## tantalum(V) chloride (C2/m, monoclinic)
revPBE+D3 results
calculated direct gap Eg^dir: 2.78 eV

## CsSmCdSe3 (Cmcm, orthorhombic)
r2SCAN results
remark: 4f levels left out
calculated direct gap Eg^dir: 2.58 eV
experimental value: band gap 2.45 eV (single crystal, (001) face)

## Rb4Ge(P2S6)2 (C2/c, monoclinic)
r2SCANh results
calculated direct gap Eg^dir: 3.29 eV

## gadolinium scandium oxide (Pnma, orthorhombic), structure from r2SCAN relaxation
r2SCAN0 results
calculated direct gap Eg^dir: 7.37 eV

## orthorhombic caesium lead bromide, structure relaxed with r2SCAN+rVV10
GLLB-SC results
calculated direct gap Eg^dir: 3.43 eV

## NbFeSb (F-43m)
rev-vdW-DF2 results
calculated direct gap Eg^dir: 1.21 eV

## CsVO3 (Pbcm), on the r2SCAN structure
DD-RSH-CAM with spin-orbit coupling results
calculated direct gap Eg^dir: 7.11 eV

## Pb2(VO)3(SeO3)5 (Pnma, orthorhombic)
r2SCAN+rVV10 results
calculated direct gap Eg^dir: 1.78 eV

## BaV2O6·H2O (P212121)
vdW-DF3-opt2 results
calculated direct gap Eg^dir: 3.10 eV

## PbVO3Cl (Pnma, orthorhombic), structure relaxed with r2SCAN+rVV10
DD-r2SCANH with spin-orbit coupling results
calculated direct gap Eg^dir: 3.79 eV
experimental value: band gap 2.25 eV (powder, diffuse reflectance)

## Ba5Nb4O15 (P-3m1)
vdW-DF2 results
calculated direct gap Eg^dir: 2.67 eV
experimental value: smallest direct gap 3.9 eV (powder, diffuse reflectance)

## gallium(III) fluoride (R-3c, rhombohedral)
HSE06 results
calculated direct gap Eg^dir: 7.51 eV
experimental value: band gap 9.8 eV

## zirconium triselenide (P21/m, monoclinic), structure relaxed with r2SCAN+rVV10
G0W0@r2SCAN results
calculated direct gap Eg^dir: 1.61 eV

## Cu3CdTi4O12 (Im-3, cubic)
PBE0 results
calculated direct gap Eg^dir: 4.15 eV

## B20 osmium monosilicide
BLYP results
calculated direct gap Eg^dir: 0.42 eV
experimental value: band gap 0.34 eV (cubic FeSi type, 300 K)

## delafossite silver indium oxide
r2SCAN0 results
calculated direct gap Eg^dir: 3.67 eV
experimental value: smallest direct gap 3.0 eV (3-layer polytype, powder, diffuse reflectance)